According to r²SCAN+rVV10, TiO2 [I-42d, No. 122] has a formation energy of -3.17 eV atom⁻¹. Experimentally, TiO2 (phase not stated) has a formation enthalpy of -909 kJ/mol, or -3.14 eV/atom (298 K). According to r²SCAN+rVV10, SrCl2·2H2O [C2/c, No. 15] has a formation energy of -1.72 eV atom⁻¹. Experiment gives SrCl2·2H2O (C2/c) a formation enthalpy of -1438 kJ/mol for SrCl2(H2O)2, or -1.656 eV/atom (298 K). According to VASP (PBEsol with hybrid band edges), BAs doped with beryllium (10^19.65 cm⁻³) and nitrogen (10^15.4 cm⁻³) and annealed at 700 °C following growth at 900 °C in 10^−1 bar of hydrogen with anion share 0 has a log10 of the hole concentration in cm⁻³ of 19.65, a thermal ionisation energy of the acceptor of 0.0474 eV, a common logarithm of the compensating charge per cubic centimetre of 13.08, a common logarithm of the solubility per cubic centimeter of 17.11 and a supersaturation expressed as a chemical potential difference of 1.26 eV. At the VASP (LDA) level, the Tl PKA in AlAs (ε = −1.5%) shows a minimum incident electron energy to displace an atom of 697 keV, a Frenkel energy of 5.80 eV, an activation barrier for pair recombination of 0.258 eV and a relaxation volume of the pair of -6.37 Å^3. At the r2SCAN level, a (11-20)-oriented Chevrel phase Mo6CaS8 surface shows a vacuum work function of 5.28 eV. At the r2SCAN level, Pd2LuCa [P4/mmm, No. 123] shows a formation energy of -0.82 eV atom⁻¹. At the r²SCAN+rVV10 level, a (110)-oriented In3La surface [Pm-3m, No. 221] shows a vacuum work function of 3.79 eV. According to r²SCAN+rVV10, CdLaI [R-3m, No. 166] (remark: the magnetic order is undecided) has a total magnetic moment per atom of 0.22 μB per atom. At the VASP (PBEsol with hybrid band edges) level, aluminum-doped 4H-SiC with a doping concentration of 10^20.25 cm⁻³, grown at 1900 °C, an anion share of 1 and a hydrogen pressure of 10^−1 bar (remark: hydrogen from H2 or its compound with the anion, whichever gives it the lower chemical potential) shows a log10 of the hole concentration in cm⁻³ of 17.79, a thermal ionisation energy of the acceptor of 0.354 eV and a supersaturation expressed as a chemical potential difference of 0.198 eV. At the HSE (33% exact exchange) defect energies in mass action level, GaAs, doped with 10^17 cm⁻³ Zn, grown at 875 °C with anion share 0.45 (remark: an upper limit) shows a common logarithm of the compensating charge per cubic centimetre of 12. At the PBEsol level, SmInO3 [R-3] (remark: 4f levels left out) shows a calculated smallest valence-to-conduction band separation at the same k-point of 3.23 eV. Measurements on SmInO3 (Pnma) find an optical gap of 4.12 eV (powder, diffuse reflectance). According to r²SCAN+rVV10, SnSrS2 [P2_1/c, No. 14] has a formation energy of -1.51 eV atom⁻¹.